Simulation summary

With DFT (LDA), we obtain for NiPtF6 (R-3) a direction-averaged hole mass m_h (harmonic mean) of 4.601 m₀ and a maximum site-projected spin moment of 1.536 μB.
With DFT-PBE, we obtain for trigonal Ge2SbScSe5 (P3m1, #156) a direction-averaged hole mass m_h (harmonic mean) of 0.789 m₀.
Calculations on hexagonal copper thiogallate (P6_3/mmc, #194) with MS2 yield a direction-averaged hole mass m_h (harmonic mean) of 0.636 m₀. In experiments on CuGaS2 (I-42d), the hole mass is 0.69 m_e (single crystal, Hall-effect analysis).
Calculations on monoclinic HfO8Si2Zr (Pm, #6) (on the lattice of HfZrTi2O8) with DFT-r2SCAN (remark: doubtful) yield a direction-averaged hole mass m_h (harmonic mean) of 4.690 m₀.
With WC, we obtain for tetragonal AlIn5P6 (P-4m2, #115) (+2.4% uniaxial strain along [001]) a direction-averaged hole mass m_h (harmonic mean) of 0.131 m₀.
With DFT-PBE, we obtain for orthorhombic lead zirconate titanate 50/50 (Pmm2, #25) (+2% uniaxial strain along [001]) (remark: doubtful) a direction-averaged hole mass m_h (harmonic mean) of 0.584 m₀.
Calculations on monoclinic GeMg2N4Sn (Pc, #7) (+1.5% biaxial strain in the (100) plane, other dimensions held) with DFT-PBE yield a direction-averaged hole mass m_h (harmonic mean) of 0.493 m₀, an E_strain of 5.597 meV per atom and a ⟨σ_∥⟩ (tension positive) of 4.561 GPa.
Calculations on tetragonal BiCaFMg (P4/nmm, #129) with optB88-vdW yield a direction-averaged hole mass m_h (harmonic mean) of 0.384 m₀.
With PW91, we obtain for trigonal Al6AsP5 (P3m1, #156) a direction-averaged hole mass m_h (harmonic mean) of 0.389 m₀.
Calculations on monoclinic CdO2Sn (P2_1/m, #11) (at 4 GPa) with optB88-vdW yield a direction-averaged hole mass m_h (harmonic mean) of 0.820 m₀.
Calculations on smithsonite (zinc(II) carbonate) (+1% biaxial strain in the (0001) plane) with DFT-PBEsol yield a direction-averaged hole mass m_h (harmonic mean) of 1.662 m₀, an E_strain of 1.497 meV per atom and a ⟨σ_∥⟩ (tension positive) of 2.819 GPa.
With AM05, we obtain for trigonal La2LuO6Y (P3m1, #156) (+1% uniaxial strain along [0001]) a direction-averaged hole mass m_h (harmonic mean) of 1.108 m₀.
With PW91, we obtain for tetragonal HfSe4Zr (P-4m2, #115) (remark: doubtful: the gap is so narrow that the bands may be inverted) a direction-averaged hole mass m_h (harmonic mean) of 0.259 m₀.
Calculations on monoclinic CO8Si3 (C2, #5) (+1.5% biaxial strain in the (001) plane) with GLLB-SC yield a direction-averaged hole mass m_h (harmonic mean) of 2.716 m₀.
With DFT-PBEsol, we obtain for rhombohedral Ag2NbO6Ta (R-3, #148) a direction-averaged hole mass m_h (harmonic mean) of 1.839 m₀.
With DFT-PBE, we obtain for orthorhombic Ag4AlO6V (F222, #22) (remark: doubtful: the gap is so narrow that the bands may be inverted) a direction-averaged hole mass m_h (harmonic mean) of 1.606 m₀.
Calculations on 8H-carborundum with GFN1-xTB (tight binding) yield a direction-averaged hole mass m_h (harmonic mean) of 0.928 m₀. Experimentally, SiC (4H, P63mc) has a hole mass of 1 m_e (300 K).
Calculations on trigonal GeO8Si2Sn (P3, #143) (at 4 GPa) with DFT-r2SCAN yield a direction-averaged hole mass m_h (harmonic mean) of 1.529 m₀.
Calculations on tetragonal InO6RbZr2 (I-42m, #121) with revTPSS yield a direction-averaged hole mass m_h (harmonic mean) of 1.414 m₀.
With PBE+D3(BJ), we obtain for orthorhombic B7InN8 (Imm2, #44) (remark: doubtful: the gap is so narrow that the bands may be inverted) a direction-averaged hole mass m_h (harmonic mean) of 0.700 m₀.
With rev-vdW-DF2, we obtain for tetragonal CdMoO6Te (P-42_1m, #113) a direction-averaged hole mass m_h (harmonic mean) of 1.808 m₀.
With DFT (LDA), we obtain for cubic PdSbSc (F-43m, #216) (on the lattice of ScNiSb) a direction-averaged hole mass m_h (harmonic mean) of 0.358 m₀, a G_Hill of 69.64 GPa, a Hill-averaged Young's modulus of 188.1 GPa, an elastic stiffness coefficient c11 of 287.9 GPa and an elastic stiffness coefficient c12 of 170.7 GPa.
Calculations on Zn2SSe (R3m) with DFT-PBEsol yield a direction-averaged hole mass m_h (harmonic mean) of 0.278 m₀.
With PBE+D3(BJ), we obtain for orthorhombic AgCCd2Cl (Imma, #74) (Ima2 order) a direction-averaged hole mass m_h (harmonic mean) of 1.129 m₀.